Computed values

[r2SCAN] NiFeSe4 [P21/c], at 600 K: phonon frequency at 50% of cumulative κ_lat (grain size 100 nm) = 98 cm^-1, phonon frequency at 90% of cumulative κ_lat (grain size 100 nm) = 165 cm^-1
[r2SCAN] Sc7BCl12 [R3]: mean vibrational frequency = 208 cm^-1, Debye temperature θD from the average phonon frequency = 398 K, maximum phonon gap = 158 cm^-1, E_ZPE = 38.6 meV/atom, specific heat at constant volume at 298 K = 0.604 J/g·K
[r2SCAN+rVV10] PrOI [P4/nmm], at 600 K: 100 × F_cubic/F_harmonic at classical thermal displacements = 22, percent of heat-carrying phonon scattering due to four-phonon processes = 17, coherences' conductivity κC as a percentage of total lattice thermal conductivity = 3
[r2SCAN] BaAlSi4O3N5 [Cmc21], at 600 K: 100 × F_cubic/F_harmonic at classical thermal displacements = 17, percent of heat-carrying phonon scattering due to four-phonon processes = 18, coherences' conductivity κC as a percentage of total lattice thermal conductivity = 40
[r2SCAN+U and HSE06] Co2SiO4 [Imma]: high-frequency dielectric constant = 3.73, ionic part of the relative permittivity = 5.12, refraction index = 1.93, n_max − n_min = 0.033, sub-gap reflectivity R = 0.101, electronic polarizability αe = 7.87 Å³ per formula unit [experiment: refractive index = 1.91 (beta (modified spinel), at 589 nm, least principal value)]
[HSE06 + spin-orbit coupling] Mg2ZnWN4 [I-42m], electrons in the conduction band: S (900 K, doping 1e+18 cm⁻³) = -605 μV K⁻¹, S (900 K, doping 1e+19 cm⁻³) = -407 μV K⁻¹, S (900 K, doping 1e+20 cm⁻³) = -215 μV K⁻¹, S (900 K, doping 1e+21 cm⁻³) = -67 μV K⁻¹
[PBEsol + spin-orbit coupling] NiPtSi2 [P21/m]: unscreened plasma energy ħω_pl = 4.5 eV, root-mean-square Fermi velocity = 0.50 ×10⁶ m/s, density of states at the Fermi level for both spins = 0.42 per eV per atom, λe-ph = 0.39, transport EPC parameter = 0.45, phonon energy at 50% of the integrated transport EPC strength λtr = 17 meV
[r2SCAN+rVV10] Ba5As3 [P63/mcm] (remark: has imaginary modes; may be too low, without LO-TO splitting): maximum phonon frequency = 163 cm^-1
[HSE06 + spin-orbit coupling] 2H-MoS2 [P63/mmc], electrons: S (300 K, doping 1e+18 cm⁻³) = -588 μV K⁻¹, S (300 K, doping 1e+19 cm⁻³) = -390 μV K⁻¹, S (300 K, doping 1e+20 cm⁻³) = -198 μV K⁻¹, S (300 K, doping 1e+21 cm⁻³) = -67 μV K⁻¹
[r2SCAN] CdZnGe2P4 [I-4], at 600 K: phonon frequency at 50% of cumulative κ_lat (grain size 100 nm) = 61 cm^-1, phonon frequency at 90% of cumulative κ_lat (grain size 100 nm) = 144 cm^-1
[r2SCAN] Dion–Jacobson CsBa2Nb3O10: frequency ω of the strongest infrared-active mode = 184 cm^-1, integrated molar absorption coefficient of the strongest IR band = 5797 km/mol, total intensity of the IR-active modes = 24250 km/mol, wavenumber of the highest-lying longitudinal polar phonon = 947 cm^-1
[HSE06 + spin-orbit coupling] Sn2TeS6 [P-31m]: thermopower S (undoped, T = 900 K) = -227 μV K⁻¹
[r2SCAN] Er2SiO4S [Cmce]: V/N = 13.8 A^3/atom
[r2SCAN] Li2MgGeO4 [Pmn21], at 300 K: median speed of heat-carrying phonons along the lowest-κ direction = 2.5 km s⁻¹, median lifetime of phonons carrying heat along the worst-conducting direction = 21 ps
[r2SCAN] ScIn3S6 [R3]: dω/dP of the highest-frequency phonon = 7.6 cm-1/GPa, Grueneisen coefficient of the highest-lying vibrational mode = 1.91, γ_min for phonon modes with ω ≥ 50 cm-1 = 0.7, incompressibility = 84 GPa
[r2SCAN] Mn2CrGeS6 [R3]: F_vib including zero-point energy at 50 K = 39 meV/atom, F_vib including zero-point energy at 100 K = 36 meV/atom, F_vib including zero-point energy at 200 K = 22 meV/atom, F_vib including zero-point energy at 298 K = -2 meV/atom, F_vib including zero-point energy at 600 K = -117 meV/atom, F_vib including zero-point energy at 1000 K = -330 meV/atom
[r2SCAN] Sm2O2S [P-3m1]: V/N = 17.8 A^3/atom [experiment: volume = 17.56 Å³/atom (diffraction)]
[HSE06 + spin-orbit coupling] Ba2WS5 [I4mm], hole carriers: peak relaxation-time-normalized power factor at 600 K with S at least 100 μV K⁻¹ in absolute value = 16 ×10¹⁰ W/(m K² s)
[r2SCAN+rVV10] MnGa2TeSe3 [P1], at 300 K: median phonon MFP for thermal transport = 82 nm, thermal-conductivity-weighted median phonon group velocity = 1.9 km s⁻¹, median lifetime of heat-carrying phonons = 37 ps
[HSE06 + spin-orbit coupling] Ba3(PSe4)(PO4) [P-1], electrons: S (900 K, doping 1e+18 cm⁻³) = -626 μV K⁻¹, S (900 K, doping 1e+19 cm⁻³) = -428 μV K⁻¹, S (900 K, doping 1e+20 cm⁻³) = -231 μV K⁻¹, S (900 K, doping 1e+21 cm⁻³) = -49 μV K⁻¹
[r2SCAN+rVV10] Hg2WO4 [C2/c]: 1D u_rms(Hg) at 0 K = 0.038 Å, 1D u_rms(W) at 0 K = 0.030 Å, 1D u_rms(O) at 0 K = 0.060 Å
[r2SCAN] KZnPO4 [Pna21] (remark: signs depend on the cell's orientation): second-harmonic generation coefficient d32 = 0.86 pm/V, second-harmonic generation coefficient d33 = -0.72 pm/V, second-harmonic generation coefficient d31 = -0.22 pm/V
[PBEsol] Ca4Pd4Si3 [C2/c]: temperature coefficient of resistivity at 300 K = 0.37 % per K, resistivity ρ at T = 77 K = 9.1 μΩ cm, 8 nm wire resistivity at 300 K along the best of three axes = 75 μΩ cm, current-weighted carrier mean free path ℓ (300 K) = 5.6 nm, τ_Drude (300 K) = 13 fs, electronic thermal conductivity LσT at 300 K (Wiedemann–Franz) = 13 W/(m·K)
[HSE06 + spin-orbit coupling] W7MoSe16 [P-6m2]: number density of carriers of each sign without doping at 900 K = 2.7e+16 per cm³
[r2SCAN] LiRuF6 [R-3], at 300 K: lattice thermal conductivity κL in the a direction = 1.7 W/(m·K), phonon thermal conductivity along b = 1.7 W/(m·K), lattice part of the thermal conductivity along c = 1.9 W/(m·K)
[PBEsol + spin-orbit coupling] Rh2Sb [Pnma]: electrical resistivity along the a axis at 300 K = 88 μΩ cm, electrical resistivity along the b axis at 300 K = 79 μΩ cm, ρ (I ∥ c) at 300 K = 50 μΩ cm
[r2SCAN] K2ZrO3 [Pnma]: average second-order on-site IFC of K atoms = 43 N/m, average second-order on-site IFC of Zr atoms = 471 N/m, average second-order on-site IFC of O atoms = 168 N/m
[r2SCAN+U] FePdSbO6 [P-31c]: 1D u_rms(Fe) at 0 K = 0.040 Å, 1D u_rms(Pd) at 0 K = 0.028 Å, 1D u_rms(Sb) at 0 K = 0.029 Å, 1D u_rms(O) at 0 K = 0.052 Å
[HSE06 + spin-orbit coupling] CdPo [F-43m], electrons in the conduction band: S (300 K, doping 1e+18 cm⁻³) = -81 μV K⁻¹, S (300 K, doping 1e+19 cm⁻³) = -58 μV K⁻¹
[r2SCAN] Cu2ZnGeSe4 [I-4], at 300 K: phonon frequency at 50% of cumulative κ_lat (grain size 100 nm) = 47 cm^-1, phonon frequency at 90% of cumulative κ_lat (grain size 100 nm) = 101 cm^-1
[r2SCAN] Ba2Mg3H10 [C2/m]: average second-order on-site IFC of Ba atoms = 81 N/m, average second-order on-site IFC of Mg atoms = 120 N/m, average second-order on-site IFC of H atoms = 53 N/m
[r2SCAN] AgP2O6 [Cmcm] (remark: without LO-TO splitting): maximum zone-center phonon frequency (no LO-TO splitting) = 1206 cm^-1